NiAs-type ScTe [P6$_3$/mmc] | GGA-PBEsol | density of states within about 0.2 eV of the Fermi level: 0.791 states/eV per atom
AlSc4N5 [I4/m] | HSE | calculated smallest direct gap: 2.264 eV
CoPt$_7$ [Fm$\bar{3}$m], -1% biaxial strain in the (001) plane | r²SCAN (remark: doubtful) | density of states within about 0.2 eV of the Fermi level: 0.966 states/eV per atom
Zn$_8$SSe$_7$ [P3m1] | GGA-PBEsol | volume: 21.9 Å³/atom
L10 TiIr, -0.8% uniaxial strain along [001] | WC | volume: 14.7 Å³/atom; vs measured: unstrained TiIr (P4/mmm): volume = 14.74 Å³/atom (diffraction)
ZrRuSi [Pnma] | GGA-PBEsol | volume: 15.8 Å³/atom; vs measured: ZrRuSi (P-62m): volume = 15.78 Å³/atom (diffraction)
CuO [P42/mmc] | r2SCAN+rVV10 | density of states within about 0.2 eV of the Fermi level: 0.538 states/eV per atom | mean Fermi velocity: 3.078 10⁵ m/s
Ti$_4$CuAl [P4/mmm], -0.75% biaxial strain in the (110) plane | r²SCAN | strain normal to the (110) plane: 0.799 %
SrPtGe3 [I4mm] | rSCAN | calculated band gap: 0.00 eV; vs measured: band gap = 0 eV (BaNiSn3 type, a metal, no gap)
RbCdInCl$_6$ [P312] | r²SCAN | lowest optical phonon at the zone centre (negative if imaginary): 47.76 cm⁻¹
Ce2AgAuSi2 [P3m1] | PBEsol+SOC | net magnetic moment: 0.29 μB/atom
Ag$_4$Mg$_5$Tl [P4/mmm], +4.5% biaxial strain in the (001) plane, other dimensions held | r²SCAN | density of states within about 0.2 eV of the Fermi level: 0.305 states/eV per atom | mean in-plane stress, positive in tension: 4.736 GPa
Sc$_2$InGaO$_6$ [R3], R3 order with 67% unlike pairs | B3LYP | calculated band gap: 5.47 eV
CoAu$_2$AgIn$_2$ [R3m], on the lattice of PdAu2AgIn2 | HSE | density of states within about 0.2 eV of the Fermi level: 0.389 states/eV per atom | spin polarisation near the Fermi level: -26.66 % | largest spin moment on one atom: 2.596 μB
C$_{10}$H$_8$N$_2$S [P$\bar{1}$] | r2SCAN+D3(BJ)-ATM | mean electron effective mass: 2.66 m_e
LuCuSn$_2$ [P4/nmm] | GGA-PBEsol (remark: without LO-TO splitting) | highest zone-center phonon frequency: 185 cm-1
Sr$_2$CuFeO$_3$Se [P4/nmm] | PET-OMat-S (machine-learned potential) | elastic constant C44: 37.31 GPa | Poisson's ratio (Hill average): 0.292 | longitudinal speed of sound in a polycrystal: 5.046 km/s | transverse speed of sound in a polycrystal: 2.734 km/s | elastic Debye temperature: 360.7 K
Ga5PAs3Sb [Imm2] | r²SCAN | formation energy: -0.39 eV/atom
BaLaMnRuO6 [I-4] | mBEEF | largest spin moment on one atom: 3.676 μB
Y6IrO12 [R-3] | r2SCANh | net magnetic moment: 0.16 μB/atom
FeMoSe$_4$ [P2/c] | BEEF-vdW | volume: 19.1 Å³/atom
TaWCo$_6$ [Pmm2], +1% biaxial strain in the (001) plane | GGA-PBEsol | density of states within about 0.2 eV of the Fermi level: 0.931 states/eV per atom | spin polarisation near the Fermi level: -2.34 % | largest spin moment on one atom: 0.668 μB | energy relative to the unstrained cell: 3.316 meV/atom | mean in-plane stress, positive in tension: 4.718 GPa
FeAlGe [P4$_2$/mmc] | SevenNet-0 (machine-learned potential) | lowest optical phonon at the zone centre (negative if imaginary): -89.58 cm⁻¹
Mg$_4$SSe$_2$Te [I$\bar{4}$2m] | HSE | calculated smallest direct gap: 3.377 eV
Nb$_2$Os$_3$Sn$_2$ [R3m] | PET-OMat-S (machine-learned potential) | shear modulus (Hill average): 82.80 GPa | Young's modulus (Hill average): 219.1 GPa | elastic constant C11: 324.1 GPa | elastic constant C12: 157.1 GPa | elastic constant C13: 144.5 GPa | elastic constant C33: 318.1 GPa
Ca$_8$Pd$_5$AuZn$_2$ [Fmm2], Fmm2 order with 17% unlike pairs | HSE (remark: doubtful: it includes the strain energy of another functional's geometry) | energy relative to the Fmm2 order with 33% unlike pairs: -1.256 meV/atom
Lu$_3$FeO$_6$ [Cmc2$_1$] | LAK (remark: doubtful) | hole mass (harmonic mean over directions): 1.721 m_e
LiAgIn$_2$Se$_4$ [I$\bar{4}$], +1% biaxial strain in the (100) plane | GGA-PBEsol | calculated smallest direct gap: 0.721 eV
LaTaO$_4$ [I4$_1$/amd] | HSE | bulk modulus: 118 GPa
ScNiCuAl [P-3m1] | r2SCAN+rVV10 | formation energy: -0.51 eV/atom
C$_4$H$_5$N$_3$S [P$\bar{1}$] | HSE06+D3(BJ) | mean electron effective mass: 1.82 m_e
Si$_7$C [Pm], at 2.5 GPa | r²SCAN | density of states within about 0.2 eV of the Fermi level: 0.055 states/eV per atom